Simulation summary

rock-salt caesium chloride / r2SCAN meta-GGA / electronic part of the relative permittivity at the r²SCAN level 2.37 [expt.: CsCl (Pm-3m): electronic permittivity = 2.6]
Cl6 Mg2 Sn1 (No. 162) / r2SCAN meta-GGA / electronic part of the relative permittivity at the r²SCAN level 3.27
ZnIn2Se4 (I-4) / r2SCAN meta-GGA / electronic part of the relative permittivity at the r²SCAN level 6.88 [expt.: ZnIn2Se4 (I-4): electronic permittivity = 6.84 (film, nanostructure, transmittance and reflectance)]
SrZrN2 (P4/nmm) / r2SCAN meta-GGA / electronic part of the relative permittivity at the r²SCAN level 6.25
Bi1 O6 Sb1 Sr2 (No. 148) / r2SCAN meta-GGA / electronic part of the relative permittivity at the r²SCAN level 4.60
silver tetrabromomercurate(II) (No. 82) / r2SCAN meta-GGA / electronic part of the relative permittivity at the r²SCAN level 4.19
Hg1 K4 P2 (No. 166) / r2SCAN meta-GGA / electronic part of the relative permittivity at the r²SCAN level 4.45
Cd1 Mg2 P2 (No. 164) / r2SCAN meta-GGA / electronic part of the relative permittivity at the r²SCAN level 10.53
Sr3PbS4 (I4/mmm) / r2SCAN meta-GGA / electronic part of the relative permittivity at the r²SCAN level 6.00
zinc-blende GaP (F-43m) / r2SCAN meta-GGA / electronic part of the relative permittivity at the r²SCAN level 9.36 [expt.: electronic permittivity = 9.11 (300 K)]
Ag1 Br2 Cu1 Hg1 I2 (No. 5) / r2SCAN meta-GGA / electronic part of the relative permittivity at the r²SCAN level 5.78
Ag1 Cl4 K3 (No. 160) / r2SCAN meta-GGA / electronic part of the relative permittivity at the r²SCAN level 2.54
Bi4 O13 Re2 (No. 7) / r2SCAN meta-GGA / electronic part of the relative permittivity at the r²SCAN level 4.16
strontium tellurite (No. 161) / r2SCAN meta-GGA / electronic part of the relative permittivity at the r²SCAN level 3.68
In(SH)S (Pmn21) / r2SCAN meta-GGA / electronic part of the relative permittivity at the r²SCAN level 6.68
Ag2 Cl1 Ga1 S2 (No. 36) / r2SCAN meta-GGA / electronic part of the relative permittivity at the r²SCAN level 5.43